stannite-type Cu<sub>2</sub>MnSnS<sub>4</sub>, +2.25% biaxial strain in the (001) plane / GGA-PBEsol / volume 20.0 Å³ per atom
tin carbide (SnC) (P6<sub>3</sub>mc, hexagonal) / PET-MAD-S 1.6 (machine-learned potential) / volume 16.1 Å³ per atom
cesium bismuth rhenium oxide (CsBiRe<sub>2</sub>O<sub>8</sub>) (P-3m1, trigonal), +3% biaxial strain in the (0001) plane / PET-OMAD-S (machine-learned potential) / volume 22.7 Å³ per atom
CdZnAsI (R3m, rhombohedral), -1% biaxial strain in the (0001) plane / PET-OMAD-S (machine-learned potential) / volume 30.0 Å³ per atom
rock-salt ScN (Fm-3m, cubic) / WC / volume 11.2 Å³ per atom [observed: volume = 10.94 Å³/atom (diffraction)]
strontium niobium titanium oxide (Sr<sub>2</sub>NbTiO<sub>6</sub>) (P4/mmm, tetragonal), +1.6% uniaxial strain along [001] / GGA-PBE / volume 13.0 Å³ per atom
AgSeVO<sub>5</sub> (Pbcm, orthorhombic), -0.75% biaxial strain in the (100) plane / MACE-MPA-0 (machine-learned potential) / volume 14.4 Å³ per atom
manganese gallium nitride (Mn<sub>3</sub>GaN) (P4/mmm, tetragonal), +1.5% biaxial strain in the (001) plane / MACE-MPA-0 (machine-learned potential) (remark: not the ground state) / volume 11.2 Å³ per atom [observed: unstrained Mn3GaN (Pm-3m): volume = 11.85 Å³/atom (diffraction)]
tin arsenide (Sn<sub>4</sub>As<sub>3</sub>) (R-3m, rhombohedral) / GGA-PBEsol / volume 24.7 Å³ per atom [observed: volume = 24.76 Å³/atom (diffraction)]
CoPd<sub>2</sub>Fe intermetallic (P4/mmm, tetragonal) / PET-OMat-S (machine-learned potential) / volume 13.5 Å³ per atom
LaTaO<sub>2</sub>Te<sub>2</sub> (R-3m, rhombohedral) / SevenNet-l3i5 (machine-learned potential) / volume 20.8 Å³ per atom
gallium aluminum indium antimonide (Ga<sub>4</sub>AlIn<sub>3</sub>Sb<sub>8</sub>) (R3m, rhombohedral) / GGA-PBE / volume 32.3 Å³ per atom
copper indium aluminum oxide (Cu<sub>2</sub>InAlO<sub>4</sub>) (C2/m, monoclinic), -0.5% biaxial strain in the (001) plane / GGA-PBEsol / volume 11.7 Å³ per atom
Sr2ZrPbO6 (P4/mmm) / GGA-PBE / volume 15.1 Å³ per atom
strontium calcium hafnium oxide (SrCaHf<sub>2</sub>O<sub>6</sub>) (P4/mmm, tetragonal) / SevenNet-0+D3(BJ) (machine-learned potential) / volume 13.8 Å³ per atom
Nd2YCo6Pb3 (P63/mmc) / GGA-PBE / volume 18.6 Å³ per atom